Simulation summary

Al1 Ga1 O3 (R3), neutral Ga monovacancy (6-fold site), 40-atom supercell, referenced to the pure elements | DFT (LDA) (remark: doubtful: it includes the strain energy of another functional's geometry) | ΔEf: 9.8 eV
Al1 As6 In4 Sc1 (P3m1) | DFT-HSE06 | calculated energy gap: 1.2 eV
Mg3Zn2CdO6 (P31m), Ga substituting for Zn, 1 in 6 | DFT-PBEsol | ΔE_sub: -0.5 eV
MgIn (P4/mmm), (110) surface, 13.9 Å film | DFT-PBEsol | DOS within ~0.2 eV of EF: 0.484 states/eV per atom
In5P4As (R3m), (11-20) surface, 8.5 Å film | DFT-PBE | ionization potential (IP): 5.2 eV
Ge1 N8 Si4 Zr1 (Pm) | MACE-MPA-0+D3(BJ) (machine-learned potential) | average volume per atom: 12 Å³ per atom
Pb2 Se3 Sn1(11-20) surface (P-3m1), 8.5-Å-thick slab | PET-MAD-S 1.6 (machine-learned potential) | E_surf: 0.2 J/m^2
zincblende MgO | rigid-ion Morse (force field) | highest zone-center phonon frequency of the computed cell: 582.6 cm-1
C1 Na1(110) surface (I4₁/acd), 12.0-Å-thick slab | HSE06@PBE | calculated energy gap: 4.4 eV
Bi1 F2 N2 Sb1 (C2/c) | PBE+D3(BJ) | lattice parameter along the a axis: 7.164 angstrom | b lattice parameter: 11.76 angstrom | c: 5.493 angstrom | crystal density: 7.351 g/cm3 | average distance from each atom to its closest neighbor: 2.102 angstrom | conventional-cell β: 129.2 degrees
Bi1 Sb1 Se2 Te1 (C2/m), atomically thin sheet, 2L | HSEsol | calculated min. direct gap: 0.857 eV [observed: bulk Bi1 Sb1 Se2 Te1 (tetradymite solid solution, R-3m): band gap = 0.3 eV (77 K, scanning tunneling spectroscopy)]
Ge1 Si7 W4 (Amm2), Zn-for-Si substitution (site 1 of 5), substitution level 1/21 | DFT-r2SCAN | DOS within ~0.4 eV of EF: 0.209 states/eV per atom
Ga1 In3 P4 (P-43m) | DFT-PBE | average volume per atom: 25 Å³ per atom
L10 NiCu(110) surface, 10.5-Å-thick slab | DFT-PBEsol | electron work function: 5.0 eV
Br1 I1 Rb2(110) surface (P4/mmm), 7.1-Å-thick slab | DFT-PBEsol | calculated min. direct gap: 4.122 eV
Ge1 Si2 Sn1 (P3m1) | revTPSS (remark: doubtful: the average over energy may be far from the value at the Fermi level itself, and can even change the other way) | DOS within ~0.4 eV of EF: 0.136 states/eV per atom
Mn1 S2(001) surface (Pa-3), 8.2-Å-thick slab | DFT-PBEsol (remark: doubtful) | average distance from each atom to its closest neighbor: 2.217 angstrom | film thickness (nucleus to nucleus): 6.893 angstrom | minimum distance between any two atoms: 2.200 angstrom
rocksalt SrO | DFT-HSE06 | calculated energy gap: 4.8 eV [observed: band gap = 6.0 eV (NaCl type, approximate)]
L11 CoPt(10-10) surface (R-3m), 4.6-Å-thick slab | DFT-PBEsol | DOS within ~0.2 eV of EF: 1.284 states/eV per atom | electron spin polarization in an energy window around EF: -67.40 % | largest local spin magnetic moment μ_spin: 2.006 μB
Pd1 Si2 Ti1(010) surface (Pmc2₁), 4.8-Å-thick slab | DFT-PBEsol | conduction band minimum below the vacuum level: 4.6 eV
O2 Zr1, (100)-oriented film, ~9 Å thick, outermost Zr replaced by Ti | DFT-PBE | conduction band minimum below the vacuum level: 4.4 eV
Sc4In2AlGaN8 (Fmm2) | DFT-r2SCAN (remark: doubtful) | harmonic mean of the directional hole effective masses: 0.604 m_0
Mn3ZnF8 (P2/m) | PBE+U | largest local spin magnetic moment μ_spin: 4.715 μB
Ge1 Sb2 Te4, atomically thin sheet | DFT (LDA) (remark: doubtful) | conduction band minimum below the vacuum level: 4.6 eV